Calculated properties

[SOGGA] hexagonal Ca3Mg3In2Ga (space group P-62m): cell volume per atom = 25.5 Å3/atom
[r²SCAN+rVV10] hexagonal Pd3Al (space group P63/mmc): cell volume per atom = 14.4 Å3/atom
[SevenNet-0 (machine-learned potential)] monoclinic ordered GaSb0.6As0.4 (space group C2): cell volume per atom = 27.3 Å3/atom
[MACE-MPA-0 (machine-learned potential)] cubic Sn3Ga (space group Pm-3m): cell volume per atom = 25.6 Å3/atom
[MACE-MPA-0 (machine-learned potential)] AgAu5In4Sb4 (space group P-1), +0.5% biaxial strain in the (100) plane: cell volume per atom = 25.1 Å3/atom
[DFT-PBEsol] orthorhombic AgZn2GaO4 (space group Aem2) (remark: doubtful: it relaxed to a cell whose proportions differ from the given one's by over 8%): cell volume per atom = 12.6 Å3/atom
[MACE-MPA-0 (machine-learned potential)] orthorhombic Y3TaO7 (space group Cmcm): cell volume per atom = 13.6 Å3/atom; vs experimental value: Y3TaO7 (C2221): volume = 13.17 Å³/atom (diffraction)
[BLYP] monoclinic Zr3Pt2Si4 (space group C2/m), +1.5% biaxial strain in the (010) plane: cell volume per atom = 18.1 Å3/atom